First-principles data

## InAl2N3 [Cm]
PBE results
remark: doubtful: it includes the strain energy of another functional's geometry
energy of formation: -0.81 eV per atom

## In2AsSb [P-4m2]
PBEsol results
remark: doubtful
elastic constant C44: 28.38 GPa
Poisson's ratio (Hill average): 0.311
Vickers hardness (empirical estimate): 3.142 GPa
longitudinal speed of sound in a polycrystal: 3.670 km/s
transverse speed of sound in a polycrystal: 1.921 km/s
elastic Debye temperature: 202.8 K

## InGa3Se3S [P3m1], -0.8% biaxial strain in the (0001) plane
PBE+D3(BJ) results
volume: 24.5 Å³ per atom

## GaB2N2P [P3m1, no. 156]
LDA results
volume: 9.4 Å³ per atom

## wolframite nickel tungstate, +3% strain along the [100] axis, no transverse cell relaxation
r2SCAN results
remark: not the ground state
largest spin moment on one atom: 1.662 μB
energy relative to the unstrained cell: 7.013 meV/atom
uniaxial stress, positive in tension: 6.942 GPa
observed: unstrained NiWO4 (P2/c): ordered moment 2.25 μB (single crystal, for Ni, single-crystal neutron diffraction)

## NaCl-type ytterbium monoselenide
PBE results
remark: 4f levels left out
hole mass (harmonic mean over directions): 0.337 m_e

## sphalerite (zinc sulphide), under uniaxial strain of -0.75% in the [111] direction
MS2 results
energy relative to the unstrained cell: 0.466 meV/atom
uniaxial stress, positive in tension: -0.886 GPa

## cubic lead magnesium tungstate, at the lattice parameters of Ba2MgWO6
r2SCAN results
mean distance to the nearest neighbour: 2.144 Å
mean distance from the Pb site to its 12 nearest neighbours: 2.870 Å

## Na4CuPdF8 [P-1, no. 2], under biaxial strain of +1.6% in the (100) plane, other dimensions fixed
HSE06 results
net moment: 0.07 μB per atom

## Al3C2F [P-4m2, no. 115]
PBE results
density: 3.135 g/cm³
mean distance to the nearest neighbour: 2.135 Å
lattice constant a: 2.904 Å
lattice constant c: 7.790 Å
mean distance from the Al site to its first shell of neighbours: 2.166 Å

## Bi3SbS6 [R3m]
SevenNet-0+D3(BJ) (machine-learned potential) results
elastic constant C44: 13.46 GPa
Poisson's ratio (Hill average): 0.326

## Mn6ZnGeC2 [P4/mmm]
AM05 results
density of states within about 0.2 eV of the Fermi level: 0.767 states/eV per atom
spin polarisation near the Fermi level: -30.70 %
largest spin moment on one atom: 1.753 μB

## Cr3FeO6 [R3]
PBE results
largest spin moment on one atom: 3.796 μB

## vanadium ditelluride (VTe2), 2D slab, at the lattice parameters of MoTe2
LDA results
work function: 5.22 eV

## NaAg2AsS4 [I-42m, no. 121]
SevenNet-l3i5 (machine-learned potential) results
lowest optical phonon at the zone centre (negative if imaginary): 31.82 cm⁻¹

## LaTiNO2 [Pmma, no. 51], at 15 gigapascals
MACE-MPA-0 (machine-learned potential) results
volume: 11.6 Å³ per atom

## BaSrHf2O6 [P4/mmm, no. 123]
PBEsol results
lattice constant a: 4.121 Å
lattice constant c: 8.241 Å
density: 8.044 g/cm³
mean distance to the nearest neighbour: 2.223 Å
shortest distance from Ba to its first shell of neighbours: 2.914 Å
longest distance from Ba to its first shell of neighbours: 2.947 Å

## Ti3P-type Nb3Si
LDA results
density of states within about 0.4 eV of the Fermi level: 0.714 states/eV per atom

## Si8C3Ge5 [Pm, no. 6]
r2SCAN results
shortest distance from C to its first shell of neighbours: 1.907 Å
longest distance from C to its first shell of neighbours: 2.171 Å

## K3Ta2NbO9 [P-3m1]
SevenNet-l3i5 (machine-learned potential) results
energy of formation: -2.59 eV per atom

## silver thiophosphate (Ag3PS4) [Pmn21, no. 31], (001)-plane biaxial strain: +2.4%
LDA results
theoretical smallest direct gap: 1.028 eV
observed: unstrained Ag3PS4 (Pmn21): optical gap 2.43 eV (at room temperature, by diffuse reflectance)

## Ti5C2N3 [I4/mmm], -1.5% uniaxial strain along [001]
PBE results
lattice constant a: 3.035 Å
lattice constant c: 21.10 Å
density: 5.218 g/cm³
mean distance to the nearest neighbour: 2.103 Å
shortest distance from C to its first shell of neighbours: 2.091 Å
longest distance from C to its first shell of neighbours: 2.146 Å

## ZrNbF6 [Fm-3m, no. 225]
MACE-MPA-0 (machine-learned potential) results
bulk modulus: 77 GPa

## CeOTe [F-43m, no. 216]
PBEsol results
lowest optical phonon at the zone centre (negative if imaginary): -129.7 cm⁻¹